Calculated properties

PBE predicts that YHg [#221] has a ρ of 9.277 g/cm^3, a mean distance to the closest neighbouring atom of 3.229 angstrom, a cell length a of 3.728 angstrom and a ⟨d<sub>NN</sub>⟩ (Y site, 8-fold coordination) of 3.229 angstrom. In experiments on it, a = 3.68 Å (diffraction).
r2SCAN+D3(BJ) predicts that Bi<sub>8</sub>Se<sub>3</sub>P [#156] has a ρ of 9.022 g/cm^3, a mean distance to the closest neighbouring atom of 3.002 angstrom, a cell length a of 4.147 angstrom, a cell parameter along the c axis of 23.97 angstrom and a ⟨d<sub>NN</sub>⟩ (P site, 6-fold coordination) of 2.919 angstrom.
r2SCAN predicts that ordered Sr<sub>0.5</sub>Ca<sub>0.5</sub>Cd<sub>2</sub>P<sub>2</sub> [#12] has a ρ of 5.012 g/cm^3, a mean distance to the closest neighbouring atom of 2.708 angstrom, a cell length a of 16.19 angstrom, a length of lattice vector b of 4.325 angstrom, a cell parameter along the c axis of 7.485 angstrom and a cell angle beta (conventional cell) of 117.5 deg.
LDA predicts that LuZn<sub>3</sub>PAs<sub>2</sub> [#187] has a ρ of 5.497 g/cm^3, a mean distance to the closest neighbouring atom of 2.362 angstrom, a cell length a of 4.335 angstrom, a cell parameter along the c axis of 10.24 angstrom and a ⟨d<sub>NN</sub>⟩ (Lu site, 3-fold coordination) of 2.503 angstrom.